First-principles data

ramsdellite-type titania, under biaxial strain of +2% in the (100) plane, other dimensions fixed | GFN1-xTB (tight binding) | strain energy 6.148 meV per atom | average in-plane stress (tensile positive) 4.758 GPa
hexachlorobenzene (C$_{6}$Cl$_{6}$) | DFT-LDA | average volume per atom 17 A^3/atom
MgMn$_{2}$O$_{6}$Pb (#146) | r²SCAN | average volume per atom 11 A^3/atom
C$_{2}$N$_{2}$TaZr$_{3}$ (#166) | vdW-DF-cx | density of states within about 0.2 eV of the Fermi energy 0.302 states/eV per atom
Cd$_{7}$S$_{3}$Te$_{4}$ (#160) | GGA-PBEsol | average volume per atom 30 A^3/atom
B1 lanthanum antimonide | BEEF-vdW | average volume per atom 36 A^3/atom; vs experimental value: volume 34.35 Å³/atom (diffraction)
Fe2Rh5Pt (I4/mmm), +1.5% biaxial strain in the (001) plane | OFR2 | density of states within about 0.2 eV of the Fermi energy 0.892 states/eV per atom | spin polarization around the Fermi energy 11.28 % | maximum spin magnetic moment on a single atom 3.167 μB
S$_{2}$Sc$_{2}$Se (#160) | v2-sregTM | electron effective mass 0.62 m0